First-principles data

[PBE] rutile GeO2 (remark: doubtful): calculated band-gap energy = 1.2 eV; vs experiment: band gap = 4.68 eV (rutile, 10 K, optical absorption)